First-principles data

## Au
DFT (LDA) results
D(E) averaged from about 0.2 eV below to about 0.2 eV above EF: 0.281 states/eV per atom
Fermi velocity averaged over the Fermi surface: 13.46 10⁵ m/s
G_Hill: 24.78 GPa
VRH-averaged elastic modulus E: 71.30 GPa
elastic stiffness c11: 211.3 GPa
elastic stiffness c12: 184.0 GPa
measured: shear modulus = 27 GPa (approximate value), Young's modulus = 79 GPa, C11 = 189 GPa (fcc), C12 = 157 GPa (fcc)

## HfO2 (Pca21)
CHGNet 0.3.0+D3(BJ) (machine-learned potential) results
cell volume per atom: 11.1 Å³/atom
measured: HfO2 (P21/c): volume = 11.53 Å³/atom (diffraction)

## Ca2TiBiO6 (Fm-3m)
DFT (r2SCAN) results
remark: doubtful: it includes the strain energy of another functional's geometry
E_form: -2.48 eV per atom

## CdZnGa4O8 (#216), (110) plane strained biaxially by -1.2%
DFT (PBEsol) results
ΔE vs. the undeformed cell: 3.091 meV/atom
average in-plane normal stress (+ tensile, − compressive): -3.548 GPa

## ZrOs2 (#194)
WC results
D(E) averaged from about 0.4 eV below to about 0.4 eV above EF: 0.909 states/eV per atom

## Ga2TeSe (#156)
HSE06@PBE results
calculated VBM–CBM gap: 1.03 eV
measured: GaTe0.5Se0.5 (alloy, monoclinic, C2/m): band gap = 1.8 eV (nanostructure, photoluminescence)

## WP (#187), at 2.5 GPa
DFT (LDA) results
D(E) averaged from about 0.2 eV below to about 0.2 eV above EF: 0.365 states/eV per atom
Fermi velocity averaged over the Fermi surface: 7.057 10⁵ m/s

## BeHgZn2Te4 (#6), (001) biaxial strain, ε∥ = +4.5%, ε⊥ = 0
MACE-MPA-0 (machine-learned potential) results
ΔE vs. the undeformed cell: 36.13 meV/atom
average in-plane normal stress (+ tensile, − compressive): 3.885 GPa

## Y2PCl3 (#123), (100) plane strained biaxially by +0.75%
MACE-MPA-0 (machine-learned potential) results
cell volume per atom: 28.1 Å³/atom

## SnSiC2 (#156), uniaxial strain ∥ [0001]: -3%
DFT (PBEsol) results
hole eff. mass (directional harmonic avg.): 0.489 m₀
ΔE vs. the undeformed cell: 15.33 meV/atom
σ (uniaxial, tension positive): -12.31 GPa

## Ga4AlP2As3 (#160), (0001) plane strained biaxially by -1.5%
PET-OMat-S+D3(BJ) (machine-learned potential) results
cell volume per atom: 21.3 Å³/atom

## TaNbW2S4Se4 (P-6m2)
DFT (LDA) results
E_form: -0.93 eV per atom

## WMo (#40), +2.4% [010] uniaxial strain, lateral dimensions fixed
DFT (PBE) results
calculated VBM–CBM gap: 0.00 eV

## Na3AsSe3 (P213), -2.4% biaxial strain in the (001) plane
DFT (LDA) results
hole eff. mass (directional harmonic avg.): 1.692 m₀

## ZrTiN2 (P-6m2), +0.75% biaxial strain in the (0001) plane
PET-MAD-S 1.6 (machine-learned potential) results
ΔE vs. the undeformed cell: 2.231 meV/atom
average in-plane normal stress (+ tensile, − compressive): 4.268 GPa

## Sn2ZrTiO6 (#99)
PBE0 results
calculated smallest valence-to-conduction band gap at the same k-point: 3.766 eV

## CdHfAs2 (#160), at 1 GPa
DFT (PBE) results
calculated VBM–CBM gap: 0.60 eV

## AuCu7O4 (#10)
r2SCAN+rVV10 results
E_form: -0.45 eV per atom

## In3NPAs (#156)
DFT (r2SCAN) results
cell volume per atom: 23.0 Å³/atom

## MgCd2Te3 (#156), (0001) plane strained biaxially by -1%
DFT (PBEsol) results
frequency of the lowest Γ-point optical mode (negative values denote imaginary frequencies): 26.84 1/cm

## In3AlAs4 (#9)
HSE06@PBE results
calculated VBM–CBM gap: 0.77 eV

## GaAlBi2 (#115)
PET-OMAD-S (machine-learned potential) results
incompressibility: 41 GPa

## InGa5N6 (#8), +3% [100] uniaxial strain, lateral dimensions fixed
GLLB-SC results
hole eff. mass (directional harmonic avg.): 0.402 m₀

## Cs2AgBiBr6 double perovskite, uniaxial strain ∥ [111]: -2.25%
revPBE results
calculated VBM–CBM gap: 1.19 eV
measured: unstrained Cs2AgBiBr6 (double perovskite, Fm-3m): band gap = 1.95 eV (single crystal, indirect)